Compound, Space group, System, Method, Remark, Result, expt.
zircon-type LuVO4, -, -, r2SCAN+D3, -, calculated energy band gap 3.33 eV, band gap 3.8 eV (single crystal)
alpha-MoSi2, "I4/mmm, no. 139", -, LAK, -, unit cell dimension a 3.216 Å; cell parameter along the c axis 7.848 Å, "a = 3.2, c = 7.86 Å (C11b)"
tetragonal Heusler Rh2FeSn, -, -, PBEsol, -, volume 14.6 A^3/atom, -
dimorphite (As4S3), -, -, AM05, it relaxed far from the starting structure, volume 65.0 A^3/atom, volume 26.28 Å³/atom (diffraction)
Ba2BiInS5, "Cmc2_1, no. 36", geometry optimized at the r²SCAN+rVV10 level, evGW0, -, calculated direct band gap 3.18 eV, -
Ba4Cu3Ge20, Pm-3n, -, revPBE, -, longitudinal sound speed 3.85 km s⁻¹; shear wave velocity 2.05 km s⁻¹; Debye temperature T_D 236 K, "Debye temperature 283 K (clathrate, X-ray powder diffraction)"
CsErZnSe3, "Cmcm, no. 63", -, RPBE, -, enthalpy of formation -1.38 eV per atom, -
Co2Si, Pnma, -, r2SCAN, -, m_spin(Co) 1.08 Bohr magnetons, -